YGaI (space group P-3m1) was studied in DFT (r2SCAN) (remark: without dispersion, so weakly bound layers or chains may lie too far apart), where its a-axis lattice constant equals 4.180 Å and its unit cell dimension c equals 11.802 Å. When it is measured, a = 4.179, c = 11.434 Å (experimental cell quoted from ICSD 417149).